Crystal	Space group	experiment	Theory	Cell volume per atom [Å³ per atom]
FeTiO3	Cm	FeTiO3 (R-3): volume = 10.53 Å³/atom (diffraction)	r2SCAN+U	10.5
LiLaRhO4	I4/mcm	-	r2SCAN meta-GGA	13.1
ordered Mg$_{1.5}$Cd$_{1.5}$B$_2$O$_6$	R3, no. 146	-	r2SCANh	11.5
brownmillerite-type Sr$_2$Fe$_2$O$_5$	Ima2, no. 46	volume = 13.57 Å³/atom (diffraction)	r2SCAN meta-GGA	13.5
RuBr$_2$Cl$_2$	Cmmm, no. 65	-	r2SCAN+rVV10	25.0
Hf2CoCuSn2	P3m1	-	r2SCAN meta-GGA	18.2
Co$_{12}$Pt$_4$C	Im$\bar{3}$m, no. 229	-	r2SCAN meta-GGA	11.6
PrSi$_2$	I4$_1$/amd, no. 141	-	DFT (PBE)	21.2
FeBe$_3$	P3m1, no. 156	-	r2SCAN meta-GGA	8.5
Al$_2$VS$_4$	P3m1, no. 156	-	r2SCAN meta-GGA	19.9
SrSn$_2$As$_2$	P$\bar{3}$m1, no. 164	SrSn2As2 (R3m): volume = 27.27 Å³/atom (diffraction)	r2SCAN meta-GGA	29.9
Gd$_3$Co$_{13}$Ni$_2$	P6/mmm, no. 191	-	r2SCAN meta-GGA	13.8
KMgAlH$_6$	P312, no. 149	-	HSE06 hybrid DFT	13.2
Mn3Ni5Be8	I4/mmm	-	r2SCAN+rVV10	9.2
C$_5$H$_8$N$_2$BrCl	Cmcm, no. 63	-	r2SCAN+D4	11.5
LiSr2NiO6	R-3m	-	r2SCAN+U	11.4